DFT results

Compound	Space group	Case	Method	Remark	Formation energy [eV per atom]	experiment
Ni1 Pd1 Se1 Te1	P3m1, #156	-	PET-OMat-S (machine-learned potential)	-	-0.26	-
Bi1 Ge1 Sc1 Te4	I-4m2, #119	-	PET-OMAD-S (machine-learned potential)	-	-0.41	-
Hg1 Mg4 Te5	I-4, #82	-	r²SCAN	-	-0.88	-
chalcopyrite ZnSnAs2	I-42d	-	rSCAN	doubtful: it includes the strain energy of another functional's geometry	-0.27	formation enthalpy -58.6 kJ/mol
Ge1 Sb2 Se2 Te2	R3m, #160	two-dimensional crystal, layer number N = 1	rVV10	doubtful: it includes the strain energy of another functional's geometry	-0.08	-
Al2 B3 N5	C2, #5	-	PBEsol	-	-1.19	-
beta-gallium oxide	-	-	r²SCAN	doubtful: it includes the strain energy of another functional's geometry	-2.04	formation enthalpy -1089 kJ/mol, or -2.257 eV/atom (298.15 K)
H1 Sn1 V1	P-6m2, #187	-	MACE-MPA-0 (machine-learned potential)	doubtful: it relaxed to a cell whose proportions differ from the given one's by over 8%	-0.05	-
Nb1 Ru2 Sc1 Si2	Pmn21, #31	-	PBE	-	-0.77	-
K1 Li1 Nb1 O6 Ta1	F-43m, #216	-	PBEsol	-	-2.64	-
Ge1 Si2 Sn1	R3m, #160	-	revPBE	doubtful: it includes the strain energy of another functional's geometry	0.13	-
HfMo2Nb2C5	Imm2	-	PBEsol	doubtful: it includes the strain energy of another functional's geometry	-0.42	-
zirconium titanate	I-4m2, #119	-	LDA	doubtful: it includes the strain energy of another functional's geometry	-3.52	ZrTiO4 (orthorhombic alpha-PbO2 type, disordered, Pbcn): formation enthalpy -2015 kJ/mol (powder, 298 K, oxide-melt solution calorimetry with tabulated oxide enthalpies)
H4 Li1 Na3	Pm-3m, #221	-	PET-OMAD-S (machine-learned potential)	-	-0.23	-
B4 Co1 Mn1	Pmm2, #25	-	PBE	doubtful: it includes the strain energy of another functional's geometry	-0.26	-
Heusler LiIrGa2	-	-	PET-OMAD-S (machine-learned potential)	-	-0.50	-
Hf1 Ni2 Si2	I4/mmm, #139	-	r²SCAN	-	-0.77	-
Hf1 N1 Zr1	Pmn21, #31	-	r²SCAN	doubtful: it includes the strain energy of another functional's geometry	-1.37	-
C3 N3 Nb4 Ta2	P3m1, #156	-	PBE	-	-0.85	-
Al3 Co1 Ni2	P-3m1, #164	-	rev-vdW-DF2	doubtful: it includes the strain energy of another functional's geometry	-0.63	-
antimony telluride	Pnma, #62	two-dimensional crystal, layer number N = 1	PBE+D3(BJ)	-	0.05	-
monoclinic cobalt monogermanide	-	-	r²SCAN	doubtful: it includes the strain energy of another functional's geometry	-0.05	-
manganese arsenide	Pnma, #62	-	PBEsol	-	-0.31	MnAs (P63/mmc): formation enthalpy -13.7 kcal/mol (298 K)
thortveitite-type lutetium pyrosilicate	-	-	PW91	doubtful: it includes the strain energy of another functional's geometry	-3.19	-